DFT results

PET-OMat-S (machine-learned potential) predicts that In2PAs (C2/m, no. 12) has an average volume per atom of 22.5 Å³/atom.

rigid-ion Morse (force field) gives zirconium germanate (I41/amd, no. 141) an average volume per atom of 11.8 Å³/atom. Measurements on ZrGeO4 (I41/a) find a volume of 10.41 Å³/atom (diffraction).

DFT (LDA) gives K2MoF5 (P4/mmm, no. 123) (remark: not the ground state; without LO-TO splitting) a maximum zone-center phonon frequency (no LO-TO splitting) of 649 cm⁻¹.

DFT-PBEsol predicts that GeHf2C3 (P3m1, no. 156) has a computed band-gap energy of 0.49 eV.

DFT (LDA) gives T2-MgAl2C2 an average volume per atom of 11.1 Å³/atom. In the lab, it shows a volume of 11.49 Å³/atom (298 K, diffraction).

DFT (r2SCAN) predicts that TiAlSi (P3212, no. 153) has a mean density of states in a window of roughly ±0.2 eV centred on EF of 0.690 states/eV per atom.

OFR2 gives BaRuAs (P4/nmm) (+2% biaxial strain in the (001) plane) a mean density of states in a window of roughly ±0.2 eV centred on EF of 0.671 states/eV per atom, a strain-induced change in total energy of 8.143 meV/atom and a direction-averaged in-plane stress σip (positive for tension) of 2.401 GPa.

PET-MAD-S 1.6 (machine-learned potential) gives Mg2CdZn2Te5 (R3m, no. 160) (remark: without LO-TO splitting) a maximum zone-center phonon frequency (no LO-TO splitting) of 294 cm⁻¹.

HISS predicts that Al3In2P4Sb (P1) has an average volume per atom of 23.7 Å³/atom.

DFT-PBEsol predicts that Cu5Al3 (Cmmm, no. 65) has a mean density of states in a window of roughly ±0.2 eV centred on EF of 0.178 states/eV per atom, an isotropic shear modulus μ (Hill approximation) of 60.31 GPa, a Hill Young's modulus EH of 158.4 GPa, a νH of 0.313, a vL (polycrystal) of 5.770 km s⁻¹ and a shear sound speed (polycrystalline) of 3.009 km s⁻¹.

SCAN+rVV10 predicts that silicon disulfide (P21/c, no. 14) has an average volume per atom of 22.8 Å³/atom. In experiments on SiS2 (I-42d), the volume is 21.34 Å³/atom (diffraction).

hybrid DFT (HSE06) gives TiTa3 (Immm, no. 71) (pressure: 8 GPa) a frequency of the lowest Γ-point optical mode (negative values denote imaginary frequencies) of 50.43 cm⁻¹.